1. wurtzite InAs in P63mc: HSE06 calculated band gap 0.29 eV [lab value: InAs (wurtzite, P63mc): band gap = 0.44 eV (nanostructure, 300 K, polarized photocurrent spectroscopy)]
2. cubic As2 Mg3 in Pn-3m, +2.4% biaxial strain in the (001) plane: LDA calculated band gap 0.39 eV [lab value: unstrained As2 Mg3 (cubic, Ia-3): band gap = 2.6 eV]
3. orthorhombic GeS in Pnma, -1.5% biaxial strain in the (100) plane, other dimensions held: HSE06@PBE calculated band gap 1.28 eV [lab value: unstrained GeS (orthorhombic, Pnma): band gap = 1.74 eV (4.2 K)]
4. β-BiI in C2/m: PBE+D3(BJ) calculated band gap 0.59 eV [lab value: band gap = 0.12 eV (at 316 K, by angle-resolved photoemission, on a single crystal)]
5. rhombohedral Au1 C2 N2 Na1 in R-3: HSE06@PBE calculated band gap 2.10 eV
6. orthorhombic ordered Hf0.5Zr0.5O2 in Pmmn, +2% uniaxial strain along [010]: HSE06@PBE calculated band gap 6.13 eV
7. tetragonal Al1 O4 P1 in I-4: HSE06 calculated band gap 7.59 eV [lab value: Al1 O4 P1 (phase not stated): optical gap = 8.1 eV]
8. tetragonal Hf2 O6 Zr1 in I4/mmm: PBEsol calculated band gap 3.50 eV